Calculated properties

Formula & Space group & System & Theory & Volume [A^3/atom] & measured \\
\hline
MgHgS2 & #115 & under biaxial strain of +1% in the (001) plane & DFT (LDA) & 23.2 & - \\
sphalerite zinc(II) selenide & - & -1.6% strain applied along the [001] axis & DFT-PBEsol & 22.2 & unstrained ZnSe (F-43m): volume 22.55 Å³/atom (diffraction) \\
LiN3 & R-3m & - & DFT-PBEsol & 10.9 & - \\
cubic perovskite CsCdF3 & Pm-3m & +1% biaxial strain in the (001) plane & DFT (LDA) & 17.1 & - \\
hcp Ag & P63/mmc & at 1.5 GPa & DFT-PBEsol & 16.5 & Ag (P63/mmc) at ambient pressure: volume 17.81 Å³/atom (diffraction) \\
L21 ZrCu2Al & - & - & PET-OMAD-S (machine-learned potential) & 14.7 & - \\
zinc-blende CdTe & F-43m & +2.4% biaxial strain in the (001) plane & DFT-PBEsol & 34.8 & unstrained CdTe (F-43m): volume 34.01 Å³/atom (diffraction) \\
MgPbSe2 & R-3m & - & DFT-PBEsol & 24.3 & - \\
B2NP & P3m1 & at 4.5 GPa & DFT-PBEsol & 8.5 & - \\
cadmium diarsenide (CdAs2) & #98 & P = 1.5 GPa & PET-MAD-S 1.6 (machine-learned potential) & 24.7 & - \\
CaF2 & Fm-3m & at 2 GPa & DFT-r2SCAN & 13.2 & CaF2 (Fm-3m) at ambient pressure: volume 13.50 Å³/atom (100 K, diffraction) \\
ScMg4 & #87 & - & DFT (LDA) & 21.7 & - \\